compound & symmetry & system & observed & functional & remark & volume [Å³ per atom] \\
\hline
CrLiRb2I6 & P-3m1 & - & - & PBEsol & - & 37 \\
wurtzite-stannite CdCu2SiS4 & - & biaxial ε∥ = -0.75%, (010) plane & unstrained CdCu2SiS4 (Pmn21): volume = 19.24 Å³/atom (diffraction) & r²SCAN & - & 19 \\
NiAlMo8Ti2 & P-1 & under an applied pressure of 3 GPa & - & EAM (force field) & - & 15 \\
Cd4GeSiO8 & P2/m & biaxial ε∥ = +2.4%, (010) plane & - & r²SCAN & - & 12 \\
Pt4Zr2HfSb4 & I-42m & - & - & HSE06 & - & 23 \\
PdP2 & Pa-3 & - & - & PET-MAD-S 1.6 (machine-learned potential) & - & 16 \\
NiCu3PdSc & R3m & biaxial ε∥ = +1.5%, (0001) plane & - & PBEsol & - & 13 \\
Sn6CuLa2 & Amm2 & biaxial ε∥ = +3%, (001) plane & - & r²SCAN & - & 28 \\
C4HN5 & P2_1/c & - & volume = 12.72 Å³/atom (200 K, diffraction) & rVV10 & - & 12 \\
Al8As3Sb5 & R3m & ordering with R3m symmetry, 38% of pairs unlike & - & HSE06 & - & 27 \\
C20H12F2N4O4 & Cc & - & - & r²SCAN+D3(BJ) & - & 10 \\
Ag2Na4I5Cl & C2/m & - & - & HSE06 & - & 31 \\
GaZn8Ti10Ge & I4/mmm & - & - & PET-MAD-S 1.6 (machine-learned potential) & - & 15 \\
Ga4Ir2Mn & R-3m & - & - & HSE12s & - & 15 \\
ZrScTi2Ni8Al4 & I4/mmm & - & - & PBEsol & - & 13 \\
CdMg2I6 & C2/m & - & - & PET-OMat-S+D3(BJ) (machine-learned potential) & - & 34 \\
MoWSe6 & P4mm & - & - & PET-OMAD-S (machine-learned potential) & - & 32 \\
Zn2Ag2Sr3P4 & P-3m1 & - & - & r²SCAN & - & 22 \\
C10H6I6N2O2 & P-1 & - & - & rVV10 & - & 18 \\
Mo6AlNb & P4/mmm & - & - & r²SCAN & - & 16 \\
NbZrCAs & P-3m1 & biaxial ε∥ = +1.2%, (10-10) plane & - & PET-OMAD-S (machine-learned potential) & - & 15 \\
Cu5Zn4Sn & P4/mmm & - & - & PET-OMAD-S (machine-learned potential) & - & 13 \\
Pd2Ge & P4/nmm & biaxial ε∥ = -2.4%, (001) plane & - & r²SCAN & - & 15 \\
ZnBe4Te5 & I-4m2 & - & - & r²SCAN & - & 24 \\
Au7Ir & Fm-3m & - & - & OFR2 & - & 17 \\
C5H5Cl3Hf & P2_1/m & under an applied pressure of 1.5 GPa & - & PET-OMAD-S+D3(BJ) (machine-learned potential) & doubtful: it relaxed to a cell whose proportions differ from the given one's by over 8% & 12 \\
Ruddlesden-Popper ZrBa2O4 & - & - & volume = 17.16 Å³/atom (diffraction) & PET-OMAD-S (machine-learned potential) & - & 17 \\
AgCs5As2 & R-3m & - & - & HSE06 & - & 41 \\
Nb2Fe3Ni & R-3m & spins parallel & - & PBEsol & - & 12 \\
CrNbN & P4/nmm & biaxial ε∥ = -0.8%, (100) plane & unstrained CrNbN (P4/nmm): volume = 11.36 Å³/atom (diffraction) & PBEsol & - & 11 \\
FeMn2Pt3 & P3m1 & - & - & HSE06 & not the ground state & 15 \\
Sc2Si2O7 & P2_1/c & - & Sc2Si2O7 (C2/m): volume = 11.47 Å³/atom (diffraction) & MACE-MPA-0 (machine-learned potential) & - & 12 \\